crystal; symmetry; theory; average volume per atom [Å3/atom]; measured
B2 CoGa; Pm-3m; DFT-LDA; 11; volume = 11.92 Å³/atom (diffraction)